First-principles data

Stillinger-Weber (force field) run on Hg2STe (space group No. 156) finished: mean atomic volume = 29.0 A^3/atom
WC run on CaRh2 (space group Fd-3m), at 7.5 GPa finished: mean atomic volume = 16.6 A^3/atom
optB88-vdW run on Co3Fe (space group No. 221) finished: mean atomic volume = 11.0 A^3/atom
DFT-PBEsol run on SrCu2Ga (space group R-3m), +0.5% uniaxial strain along [0001] finished: mean atomic volume = 20.4 A^3/atom [measured: unstrained SrCu2Ga (R-3m): volume 20.96 Å³/atom (diffraction)]
DFT-PBE run on In3PSb2 (space group I4/mmm), +0.8% uniaxial strain along [100] finished: mean atomic volume = 26.6 A^3/atom
DFT-PBE run on orthorhombic ZnGeN2 (space group Pna21), -0.5% biaxial strain in the (001) plane finished: mean atomic volume = 11.7 A^3/atom [measured: unstrained ZnGeN2 (Pna21): volume 11.40 Å³/atom (diffraction)]
SevenNet-l3i5 (machine-learned potential) run on MnInO3 (space group R3), at 4 GPa finished: mean atomic volume = 11.7 A^3/atom
DFT-PBE run on beta-BiPd finished: mean atomic volume = 22.0 A^3/atom [measured: volume 20.90 Å³/atom (diffraction)]